With PET-OMAD-S+D3(BJ) (machine-learned potential), we obtain for Al₅InP₆ (space group Cm) (remark: without LO-TO splitting) a highest optical phonon frequency at Γ of 453 cm^-1.

Calculations on the (100) surface of LaPd2Ge2 (space group I4/mmm) (6.5 Å film) with PBE yield a workfunction of 3.75 eV.

With WC, we obtain for NaSnBi₂ (space group P4/mmm) an electronic DOS in a window of about ±0.4 eV centered on the Fermi energy of 0.479 states/eV per atom.

Calculations on Sn₃SiGe₅C₉ (space group P31m) with PBEsol yield a volume of 13.1 Å³ per atom.

Calculations on Rb2KAsF6 (space group Fm-3m) with SCAN (remark: doubtful: it includes the strain energy of another functional's geometry) yield a heat of formation of -2.70 eV/atom.

Calculations on Si₃C (space group R3m) with PBE yield a length of lattice vector a of 3.407 Å, a cell parameter along the c axis of 17.71 Å, a mass per unit volume of 2.694 g/cm^3, a mean nearest-neighbour distance of 2.031 Å and a separation of the closest pair of atoms of 1.919 Å.

With PBEsol, we obtain for a neutral Sn vacancy defect (VSn) in ordered Sn₀.₅Si₀.₅O₂ (space group Cmmm) (under -1.5% of biaxial strain in the (010) plane ({110} on the underlying tetragonal axes), 24-atom cell) a largest local spin magnetic moment μ_spin of 0.619 μB.

Calculations on a (010) slab of TaGeSi (space group Fdd2) (10.9 Å film) with LDA yield a mean nearest-neighbour distance of 2.556 Å, a slab thickness d between the centres of the outermost atoms of 9.172 Å and a separation of the closest pair of atoms of 2.488 Å.

Calculations on anatase-type tin(IV) oxide with SevenNet-0+D3(BJ) (machine-learned potential) yield a volume of 14.0 Å³ per atom. When SnO2 (P42/mnm) is measured, the volume is 11.92 Å³/atom (diffraction).

With LDA, we obtain for a substitutional W impurity at the Nb site (WNb) in TaNbO₅ (space group P2/m) (1 in 4) (remark: doubtful: it includes the strain energy of another functional's geometry) a substitutional energy of 2.15 eV.

Calculations on the (100) surface of Li3PS4 (space group I-42m) (5.5 Å film) with r2SCAN yield a calculated Eg of 3.10 eV.

With PET-OMat-S (machine-learned potential), we obtain for Ge₃SiC (space group Cm) a heat of formation of 0.31 eV/atom.